When Bi7O5F11 (No. 5) is calculated with rVV10, the unit-cell edge length a is 13.587 Å, the b-axis lattice constant is 5.595 Å, the unit cell dimension c is 9.303 Å and the interaxial angle β is 95.98 deg. In the lab, it shows a = 13.524, b = 5.529, c = 9.189 Å (293 K, powder X-ray diffraction, on the paper's own axes).
When CaCu5-type LaNi5 (P6/mmm) is calculated with MS2, the total magnetic moment per atom is 0.3 μ_B/atom.